DFT results

formula & space group & case & method & remark & result & observed \\
\hline
monoclinic Ac2LaNa3Te6 & C2/m & - & DFT-r2SCAN & doubtful & mean electron mass 0.48 electron masses & - \\
trigonal In3As2 & P-3m1 & - & MACE-MPA-0 (machine-learned potential) & doubtful: it relaxed to a cell whose proportions differ from the given one's by over 8% & elastic constant C44 13.70 GPa; Poisson's ratio (Hill average) 0.410; longitudinal speed of sound in a polycrystal 2.593 km/s; transverse speed of sound in a polycrystal 1.014 km/s; elastic Debye temperature 111.8 K & - \\
trigonal TiSSe & P3m1 & - & rVV10 & without LO-TO splitting & top optical phonon 354 cm⁻¹ & - \\
TiPtRhZn & I-4m2 & - & DFT (LDA) & - & density of states within about 0.2 eV of the Fermi level 0.351 states/eV per atom; mean Fermi velocity 5.735 10⁵ m/s & - \\
hexagonal Ti6BSi2 & P-62m & - & DFT (LDA) & doubtful: it includes the strain energy of another functional's geometry & energy of formation -0.70 eV per atom & - \\
ZrHf2SSe5 & P3m1 & - & DFT-HSE06 & - & calculated smallest direct gap 1.687 eV & - \\
orthorhombic SnPb3S2Se2 & Cmmm & at 2 GPa & DFT (LDA) & - & volume 24.9 Å³ per atom & - \\
trigonal Ti2CN4 & P-3m1 & on the lattice of Hf2CN4 & vdW-DF & - & calculated smallest direct gap 1.260 eV & - \\
ScGe2TaO8 & I-4 & - & B3LYP & - & calculated smallest direct gap 5.582 eV & - \\
rhombohedral WTl6O12 & R-3 & - & SevenNet-0 (machine-learned potential) & - & volume 14.3 Å³ per atom & - \\
monoclinic RbCsAs2H2 & Cm & - & AFQMC & - & cohesive energy 2.396 eV/atom & - \\
ScInN2 & Cm & - & DFT-PBEsol & without LO-TO splitting & top optical phonon 601 cm⁻¹ & - \\
rhombohedral BiFeO3 & R3c & -1.5% uniaxial strain along [0001], other dimensions held & DFT-r2SCAN & - & lowest optical phonon at the zone centre (negative if imaginary) 84.21 cm⁻¹ & - \\
cubic ordered Mg0.75Zn0.25Se & P-43m & - & DFT-r2SCAN & - & volume 25.3 Å³ per atom & - \\
BaMnGe & P4/nmm & at 1 GPa & DFT-r2SCAN & doubtful: it relaxed to a cell whose proportions differ from the given one's by over 8% & volume 30.5 Å³ per atom & BaMnGe (P4/nmm) at ambient pressure: volume = 26.73 Å³/atom (diffraction) \\
tetragonal Cu3AgRh2 & P4/mmm & - & SOGGA11 & - & density of states within about 0.2 eV of the Fermi level 1.270 states/eV per atom; spin polarisation near the Fermi level -14.19 %; largest spin moment on one atom 0.322 μB & - \\
Sr2SCl2 & R-3m & - & r2SCAN+D3(BJ) & - & calculated smallest direct gap 4.572 eV & - \\
monoclinic Ag5Ba2AsSe5S & Cm & - & SevenNet-0 (machine-learned potential) & without LO-TO splitting & top optical phonon 213 cm⁻¹ & - \\
tetragonal Pt4Nb3 & I4/mmm & - & DFT-HSE06 & - & energy of formation -0.75 eV per atom & - \\
W2MnRu & Fm-3m & - & DFT-PBEsol & - & volume 14.0 Å³ per atom & - \\
rhombohedral ordered CdS0.2Te0.8 & R3m & - & DFT-r2SCAN & - & density 5.532 g/cm³; mean distance to the nearest neighbour 2.748 Å; lattice constant a 4.542 Å; mean distance from the Cd site to its 4 nearest neighbours 2.785 Å & - \\
tetragonal MoGeSi & I4mm & - & DFT-r2SCAN & - & volume 14.2 Å³ per atom & - \\
SnCd3STe3 & Pm & on the lattice of SnGe3STe3 & DFT-PBEsol & - & density of states within about 0.2 eV of the Fermi level 0.204 states/eV per atom & - \\
rhombohedral BiCsTe2 & R3m & - & DFT-r2SCAN & - & lattice constant a 4.617 Å; lattice constant c 27.01 Å; density 5.965 g/cm³; mean distance to the nearest neighbour 3.342 Å & - \\
BaGe2F6 & Immm & - & PET-MAD-S 1.6 (machine-learned potential) & - & volume 16.7 Å³ per atom & - \\
trigonal CsGeSbI6 & P312 & - & optB88-vdW & - & calculated band gap 2.34 eV & - \\
wurtzite CdS & P6_3mc & +2% uniaxial strain along [11-20] & DFT-r2SCAN & - & lowest optical phonon at the zone centre (negative if imaginary) 41.96 cm⁻¹; mean lattice thermal conductivity at 300 K 14.45 W/(m K); lattice thermal conductivity across the c axis at 300 K 14.39 W/(m K); lattice thermal conductivity along the c axis at 300 K 14.57 W/(m K); mean lattice thermal conductivity at 300 K with a single isotope of each element 15.17 W/(m K) & unstrained CdS (P63mc): thermal conductivity = 20 W/(m K) (300 K, approximate), thermal conductivity = 20 W/(m K) (along c, 300 K); unstrained CdS (greenockite, P63mc): thermal conductivity = 14 W/(m K) (in the basal plane) \\
SnO & Pmn21 & +2% biaxial strain in the (001) plane, other dimensions held & rVV10 & without LO-TO splitting & top optical phonon 468 cm⁻¹ & - \\
tetragonal Cd2OTe & I-42d & -1.5% biaxial strain in the (001) plane & DFT-r2SCAN & - & strain normal to the (001) plane 2.291 % & - \\
rhombohedral Ga5B2As4Sb3 & R3m & - & DFT-HSE06 & - & calculated band gap 0.00 eV & - \\
rhombohedral InYS2 & R3m & - & TASK & - & hole mass (harmonic mean over directions) 0.369 m_e & - \\
orthorhombic RuCoMn2Y2Ge4 & C222 & - & DFT-PBEsol & - & bulk modulus 133 GPa & - \\